When a sheet of BiSc5Se2Te7 is calculated with PBEsol (remark: doubtful), the electron affinity is 5.0 eV.
When chalcopyrite CuAlS2 (I-42d, no. 122) is calculated with LDA, the atomic volume is 18 Å3/atom. Measurements on CuAlS2 (I-42d) find a volume of 18.57 Å³/atom (diffraction).
We ran MACE-MPA-0 (machine-learned potential) on Sr3LaTaAl3O12 (Amm2) and found that its E_form is -3.2 eV atom⁻¹.
We ran PBE+U on Ba3EuF8 (P4mm, no. 99) and found that its unit cell dimension a is 4.031 Å and its unit-cell parameter c is 13.31 Å.
We ran PBE on ordered CaHf0.5Zr0.5O3 (I4/m, no. 87) (remark: doubtful: it includes the strain energy of another functional's geometry) and found that its E_form is -3.3 eV atom⁻¹.
We ran r²SCAN on ordered In0.5Ga0.5As0.5Sb0.5 (Pmm2, no. 25) ((010)-plane biaxial strain: -0.75%) and found that its longest In bond length in the first coordination shell is 2.775 Å and its lattice strain Δd/d0 of the (010) planes is 0.455 %.
When cubic SrF2 (Fm-3m, no. 225) is calculated with GW (G0W0 from PBE), the calculated bandgap energy is 9.9 eV.
When MgB2TiO6 (R-3) is calculated with PBE, the E_form is -2.6 eV atom⁻¹.
When LiZn (Pm-3m, no. 221) is calculated with PBE+D3(BJ) (remark: doubtful: it includes the strain energy of another functional's geometry), the E_form is -0.2 eV atom⁻¹.
We ran PBE+U on Sr3PbV2O9 (P-62c) and found that its atomic volume is 15 Å3/atom.
When Zr3SiO8 (P-43m, no. 215) ([110] axis strained uniaxially by +1.2%) is calculated with PBEsol, the strain energy per atom is 1.065 meV/atom and the applied uniaxial stress (σ > 0 for tension) is 2.913 GPa.
We ran PBE on CoAgNi2Ge4 (Pm, no. 6) and found that its density of states within about 0.2 eV of the Fermi energy is 0.345 states/eV per atom.
When ordered W0.25Mo0.75N (P-3m1, no. 164) is calculated with r²SCAN, the density of states within about 0.2 eV of the Fermi energy is 0.415 states/eV per atom.
We ran optB86b-vdW on Sn2S3Se (P3m1) (remark: doubtful: it includes the strain energy of another functional's geometry) and found that its E_form is -0.2 eV atom⁻¹.
When PdAgSn8 (C222, no. 21) is calculated with LDA (remark: doubtful: it includes the strain energy of another functional's geometry), the E_form is -0.1 eV atom⁻¹.
When Ca2Si (P63/mmc, no. 194) is calculated with PBE, the E_form is -0.5 eV atom⁻¹. Experimentally, Ca2Si (Pnma) has a formation enthalpy of -168 kJ/mol (powder, 298 K, Knudsen effusion mass spectrometry and microbalance).
When HfPtSe4 (P2/m, no. 10) ((100)-plane biaxial strain: +1.5%) is calculated with rev-vdW-DF2, the atomic volume is 24 Å3/atom.
When PbPdS2 (Imma, no. 74) is calculated with PBEsol, the atomic volume is 21 Å3/atom.
We ran PET-OMAD-S (machine-learned potential) on K4ZnPAs (R3m, no. 160) and found that its atomic volume is 34 Å3/atom.
We ran r2SCAN+D3(BJ)-ATM on K2S3 (Cmc21, no. 36) ((001)-plane biaxial strain: +1.5%) and found that its atomic volume is 27 Å3/atom. In the lab, unstrained K2S3 (Cmc21) shows a volume of 27.08 Å³/atom (diffraction).
We ran MACE-MPA-0 (machine-learned potential) on BaSnTi2O6 (Pmm2) (remark: doubtful: it relaxed to a cell whose proportions differ from the given one's by over 8%) and found that its E_form is -2.9 eV atom⁻¹.
When 2H-Ag ((0001)-plane biaxial strain: -0.75%) is calculated with EAM (force field), the atomic volume is 17 Å3/atom. When unstrained Ag (P63/mmc) is measured, the volume is 17.81 Å³/atom (diffraction).
We ran EAM (force field) on FeCoNi2 (R3m, no. 160) (at p = 3 GPa) and found that its atomic volume is 11 Å3/atom.
When MgZn4O5 (I-4m2) (at 2.5 GPa) is calculated with rigid-ion Morse (force field), the atomic volume is 12 Å3/atom.
When MoMnNi2 (P4/mmm, no. 123) is calculated with PBE (remark: not the ground state), the density ρ is 8.798 g/cm³, the nearest-neighbor distance averaged over all atoms is 2.574 Å, the unit cell dimension a is 2.630 Å, the unit-cell parameter c is 7.322 Å and the average distance from the Mn site to its 12 nearest neighbors is 2.580 Å.
We ran LDA on B2 IrAl (Pm-3m, no. 221) (at p = 3 GPa) and found that its density of states within about 0.2 eV of the Fermi energy is 0.271 states/eV per atom and its mean Fermi speed is 4.537 10⁵ m/s.
We ran r²SCAN on In2ScGaO6 (P-6m2, no. 187) (remark: without LO-TO splitting) and found that its highest-frequency Γ mode without LO–TO splitting is 669 cm⁻¹.
We ran r2SCAN+rVV10 on Pd3IrPt2Ge3 (Pm, no. 6) ((010)-plane biaxial strain: -1.5%) and found that its density of states within about 0.2 eV of the Fermi energy is 0.272 states/eV per atom.
We ran RPBE+D3 on SICl (R-3, no. 148) and found that its conduction-band effective mass is 2.08 m_e.
We ran PBE on CsAuSe (Cmcm, no. 63) ((001)-plane biaxial strain: +2.25%) and found that its hole effective mass (harmonic mean over directions) is 0.902 m_e, its strain energy per atom is 2.238 meV/atom and its mean in-plane stress σ∥ (positive = tensile) is 0.364 GPa.
We ran PBE on BaCaHf2O6 (P4/mmm) (remark: doubtful) and found that its hole effective mass (harmonic mean over directions) is 1.225 m_e.
We ran PBE on TiTaSi2 (Pmm2) (remark: doubtful: it includes the strain energy of another functional's geometry) and found that its E_form is -0.4 eV atom⁻¹.